Simulation summary

alpha-titanium
functional: GFN1-xTB (tight binding)
elastic modulus C44: 46.85 GPa
ν_VRH: 0.337
polycrystalline P-wave velocity: 7.230 km s⁻¹
S-wave velocity of the polycrystalline material: 3.587 km s⁻¹
Debye temperature (elastic): 454.9 K
measured: C44 46.7 GPa (single crystal, 300 K), Poisson's ratio 0.34 (hcp), longitudinal speed of sound 6260 m/s, or 6.26 km/s (hcp), transverse speed of sound 3.1 km/s (isotropic), Debye temperature 425 K (calorimetric, from low-temperature specific heat, critically selected value)

hexagonal LiCaGa (P6̄m2)
functional: PET-OMat-S (machine-learned potential)
elastic modulus C44: 15.48 GPa
ν_VRH: 0.268
polycrystalline P-wave velocity: 4.083 km s⁻¹
S-wave velocity of the polycrystalline material: 2.298 km s⁻¹
Debye temperature (elastic): 265.6 K

hexagonal Ta₂NbN₃ (P6̄m2)
functional: MACE-MPA-0 (machine-learned potential)
elastic modulus C44: 120.3 GPa

bcc tungsten
functional: LDA
elastic modulus C44: 150.2 GPa
ν_VRH: 0.296
polycrystalline P-wave velocity: 5.246 km s⁻¹
S-wave velocity of the polycrystalline material: 2.822 km s⁻¹
Debye temperature (elastic): 377.4 K
measured: C44 161 GPa (cubic, single crystal, 298 K, adiabatic), Poisson's ratio 0.283 (298 K), longitudinal speed of sound 5.41 km/s (bulk (plate) velocity, drawn), transverse speed of sound 2870 m/s (bcc), Debye temperature 400 K (bcc)